First-principles data

[r²SCAN+D4] SrHOI in P6₃mc, ε_biax = -3% in the (0001) plane: atomic volume = 21.5 A^3/atom
[PET-OMat-S (machine-learned potential)] Sc₃GaAlN₅ in R3m, -1.5% uniaxial deformation along [0001]: atomic volume = 13.2 A^3/atom
[PET-MAD-S 1.6 (machine-learned potential)] KTe in Pbam, ε_biax = -2.4% in the (001) plane: atomic volume = 34.3 A^3/atom; vs measured: unstrained KTe (P63/mmc): volume 42.70 Å³/atom (diffraction)
[AM05] ZrSn₂GeO₈ in I4̄: atomic volume = 10.9 A^3/atom
[PET-OMAD-S (machine-learned potential)] Ge₃Sn₆C in R3m, pressure: 6 GPa: atomic volume = 24.6 A^3/atom
[HSE06 hybrid DFT] In3AlP3As in Amm2: atomic volume = 24.9 A^3/atom
[HSE06 hybrid DFT] YCo₃B₂ in P6/mmm, pressure: 10 GPa: atomic volume = 10.1 A^3/atom; vs measured: YCo3B2 (P6/mmm) at ambient pressure: volume 11.11 Å³/atom (diffraction)
[PET-OMAD-S (machine-learned potential)] SiC in I2₁2₁2₁, ε_biax = +0.5% in the (001) plane: atomic volume = 11.0 A^3/atom; vs measured: unstrained SiC (24-layer polytype, R3m): volume 10.37 Å³/atom (diffraction)